Simulation summary

compound & space group & case & experiment & theory & remark & result \\
\hline
Fe6Pt5Ni & Immm & - & - & BEEF-vdW & - & density of states within about 0.4 eV of the Fermi level 0.725 states/eV per atom; spin polarisation near the Fermi level -38.68 %; largest spin moment on one atom 2.839 μB \\
UCo2Ge2 & I4/mmm & - & volume 15.81 Å³/atom (diffraction) & HSE06 & doubtful & volume 17 Å³/atom \\
Sr2Zn3Ga4Si & P-4m2 & - & - & PET-MAD-S 1.6 (machine-learned potential) & - & volume 20 Å³/atom \\
Pt7In3 & C2/m & - & - & r2SCAN & - & density of states within about 0.2 eV of the Fermi level 0.518 states/eV per atom \\
ZrCd2Sb & I-4m2 & on the lattice of ZrZn2Sb & - & MS-PBEl & - & density of states within about 0.2 eV of the Fermi level 0.346 states/eV per atom; mean Fermi velocity 5.538 10⁵ m/s \\
NiPdGe2O8 & Imm2 & - & - & HSE06 & doubtful & calculated band gap 1.2 eV \\
Hf4NiP & P4/mcc & - & - & SevenNet-0 (machine-learned potential) & - & formation energy -0.6 eV/atom \\
Sn5S2SeTe2 & I4mm & - & - & r2SCAN & - & density 5.639 g/cm³; mean distance to the nearest neighbour 2.811 Å; lattice constant a 4.320 Å; lattice constant c 31.30 Å; mean distance from the Sn site to its first shell of neighbours 3.015 Å \\